LuTe2 (space group C2/m) / HSE06 / computed direct band gap 1.38 eV
Li2O (space group I41/amd) / HSE06 / computed direct band gap 4.26 eV
AuBTe2 (space group I-42d) / HSE06+D3 / computed direct band gap 1.58 eV / computed Eg^SOC 1.36 eV / mass per unit volume 8.50 g/cm3 / decomposition energy (negative if stable) 234 meV per atom
Ag5Ta3F20 (space group Cmm2) / HSE06 / computed direct band gap 4.32 eV / mass per unit volume 5.43 g/cm3 / decomposition energy (negative if stable) 62 meV per atom
Ag2GeCl6 (space group P-31m) / HSE06 / computed direct band gap 1.82 eV / computed Eg^SOC 1.18 eV
barium zinc oxide (space group Pbca) / HSE06 / computed direct band gap 4.16 eV
Lu3AlTeO12B2 (space group R3) / HSE06 / computed direct band gap 6.06 eV / computed Eg^SOC 5.70 eV / mass per unit volume 6.82 g/cm3 / decomposition energy (negative if stable) 10 meV per atom
gamma′-GaSe (space group R-3m) / HSE06+D3 / computed direct band gap 1.67 eV / computed Eg^SOC 1.65 eV / mass per unit volume 5.19 g/cm3 / decomposition energy (negative if stable) 5 meV per atom [experiment: GaSe (hexagonal layered): smallest direct gap 2.2 eV; GaSe (hexagonal, layered): density 5.03 g/cm³; GaSe (layered bulk, P-6m2): band gap 2.1 eV (photoluminescence)]
MgAl2S4 (space group R-3m) / HSE06 / computed direct band gap 3.10 eV [experiment: MgAl2S4 (Pnma): band gap 4.14 eV (single crystal, 300 K, optical energy gap)]
Ag3NOF10 (space group P1) / HSE06 / computed direct band gap 2.76 eV
SnInRu4NbZr (space group P4/mmm) / HSE06 / computed direct band gap 0.57 eV
ordered KCd0.5Zn0.5P (space group Pmma) / HSE06 / computed direct band gap 1.34 eV
Zn10GeSi8As16Te4 (space group I-4) / r2SCANh / computed direct band gap 1.91 eV / computed Eg^SOC 1.65 eV / mass per unit volume 4.98 g/cm3 / decomposition energy (negative if stable) 33 meV per atom
Sn5AlK (space group P1) / HSE06 / computed direct band gap 1.17 eV
Sc6Si10O29 (space group P-1) / HSE06 / computed direct band gap 6.69 eV
Na8Li(CN2)3(N3)3 (space group P4/mmm) / HSE06 / computed direct band gap 4.11 eV
stibiocolumbite (NbSbO4) / HSE06 / computed direct band gap 3.88 eV / computed Eg^SOC 3.69 eV / mass per unit volume 5.62 g/cm3 / decomposition energy (negative if stable) -15 meV per atom [experiment: band gap 3.12 eV (powder), band gap 3.1 eV (powder, diffuse reflectance), density 5.68 g/cm³ (stibiocolumbite)]
Ta6HfTeO20 (space group P-4m2) / HSE06 / computed direct band gap 2.41 eV / mass per unit volume 7.41 g/cm3 / decomposition energy (negative if stable) 27 meV per atom
ordered Cd0.5Zn0.5Te0.5S0.5 (space group Pca2_1) / HSE06 / computed direct band gap 2.10 eV / mass per unit volume 5.28 g/cm3 / decomposition energy (negative if stable) 82 meV per atom
Rh3HoO6 (space group C2/m) / HSE06 (remark: 4f levels left out) / computed direct band gap 3.39 eV
ruthenium disulphide (space group Pbca) / HSE06 / computed direct band gap 2.19 eV [experiment: RuS2 (Pa-3): smallest direct gap 1.85 eV]
B2AsP (space group I-42d) / HSE06 / computed direct band gap 2.04 eV / computed Eg^SOC 1.81 eV / mass per unit volume 4.23 g/cm3 / decomposition energy (negative if stable) 16 meV per atom
Nb2MgCu4Te8 (space group P-4m2) / HSE06 / computed direct band gap 1.42 eV
Mg2SrP2 (space group P-3m1) / HSE06 / computed direct band gap 2.99 eV / mass per unit volume 2.85 g/cm3 / decomposition energy (negative if stable) -123 meV per atom